{"compound": "B2CTe", "space_group": "I-42d", "method": "DFT (r2SCAN)", "V/N [A^3/atom]": 11.5}
{"compound": "Nb2S", "space_group": "P4/nmm", "method": "HSE06+D3(BJ)", "V/N [A^3/atom]": 15.8}
{"compound": "Ti3Ru", "space_group": "P4/mmm", "method": "PET-OMat-S (machine-learned potential)", "V/N [A^3/atom]": 15.9}
{"compound": "ZnAlNO", "space_group": "Pca21", "method": "DFT (PBEsol)", "V/N [A^3/atom]": 11.0}
{"compound": "Zn3S2Se", "space_group": "R3m", "method": "Stillinger-Weber (force field)", "V/N [A^3/atom]": 20.9}
{"compound": "Pb4MgS3Se2", "space_group": "I4mm", "method": "hybrid DFT (HSE06)", "V/N [A^3/atom]": 26.4}
{"compound": "SrPtGa3", "space_group": "I4mm", "method": "DFT (r2SCAN)", "V/N [A^3/atom]": 20.5}
{"compound": "Mg3ZrCu4", "space_group": "Im-3m", "method": "PET-OMat-S (machine-learned potential)", "V/N [A^3/atom]": 16.4}
{"compound": "InAl6P4Sb3", "space_group": "Cm", "method": "DFT (r2SCAN)", "V/N [A^3/atom]": 24.6}
{"compound": "Sc2HfO2", "space_group": "Immm", "method": "OFR2", "V/N [A^3/atom]": 13.3}
{"compound": "In2Ga2S3Se", "space_group": "R3m", "method": "rVV10", "V/N [A^3/atom]": 25.7}
{"compound": "BeCu2GeTe4", "space_group": "I-42m", "method": "MACE-MPA-0 (machine-learned potential)", "V/N [A^3/atom]": 26.5}
{"compound": "Au3Al", "space_group": "Imm2", "method": "SOGGA", "V/N [A^3/atom]": 16.3}
{"compound": "PdAu2Zn2", "space_group": "R-3m", "method": "r²SCAN+D3(BJ)", "V/N [A^3/atom]": 15.2}
{"compound": "Ba2SrSO6", "space_group": "Fm-3m", "method": "SCAN+rVV10", "V/N [A^3/atom]": 13.6}
{"compound": "Sb2S2Se", "space_group": "R-3m", "method": "vdW-DF-cx", "V/N [A^3/atom]": 25.1}
{"compound": "GaAs", "space_group": "Cmc21", "method": "hybrid DFT (HSE06)", "V/N [A^3/atom]": 22.9, "expt.": "GaAs (F-43m): volume = 22.59 Å³/atom (diffraction)"}
{"compound": "ZrTiAs2O", "space_group": "C2/m", "method": "DFT (PBEsol)", "V/N [A^3/atom]": 17.6}
{"compound": "HfNb2TaN4", "space_group": "P3m1", "method": "r²SCAN+SOC", "V/N [A^3/atom]": 10.8}
{"compound": "Ba3MgO4", "space_group": "Pm-3m", "method": "DFT-LDA", "V/N [A^3/atom]": 18.5}
{"compound": "SnGe3Si8", "space_group": "P3m1", "method": "DFT (PBEsol)", "V/N [A^3/atom]": 21.7}
{"compound": "MgZr2Ti", "space_group": "P4/mmm", "method": "PET-MAD-S 1.6 (machine-learned potential)", "V/N [A^3/atom]": 21.7}
{"compound": "SrCa2As2P", "space_group": "Amm2", "method": "PET-OMAD-S (machine-learned potential)", "V/N [A^3/atom]": 26.2}
{"compound": "Sc2Se2Te", "space_group": "Immm", "system": "+0.5% (100) biaxial strain", "method": "DFT (r2SCAN)", "V/N [A^3/atom]": 27.3}
{"compound": "wurtzite CdTe", "space_group": "P63mc", "method": "DFT (r2SCAN)", "V/N [A^3/atom]": 35.3, "expt.": "CdTe (F-43m): volume = 34.01 Å³/atom (diffraction)"}
{"compound": "La4Zr4BiPb3", "space_group": "I4mm", "method": "DFT (r2SCAN)", "V/N [A^3/atom]": 29.9}
{"compound": "PdCu4Sb", "space_group": "F-43m", "system": "P = 12 GPa", "method": "DFT (r2SCAN)", "V/N [A^3/atom]": 12.8}
{"compound": "pyrite-type SiO2", "system": "P = 6 GPa", "method": "DFT (r2SCAN)", "V/N [A^3/atom]": 7.2, "expt.": "SiO2 (P3221) at ambient pressure: volume = 12.55 Å³/atom (diffraction)"}
{"compound": "V4NiZn", "space_group": "P4/mmm", "method": "DFT (r2SCAN)", "V/N [A^3/atom]": 12.8}
{"compound": "Y2Si2CN6", "space_group": "Immm", "method": "vdW-DF-C09", "V/N [A^3/atom]": 16.1}
{"compound": "alpha′-Ag3In", "space_group": "Pm-3m", "method": "DFT (PBEsol)", "V/N [A^3/atom]": 17.7, "expt.": "volume = 17.79 Å³/atom (diffraction)"}
{"compound": "CsRbH2Cl4", "space_group": "I422", "method": "DFT (PBEsol)", "V/N [A^3/atom]": 27.6}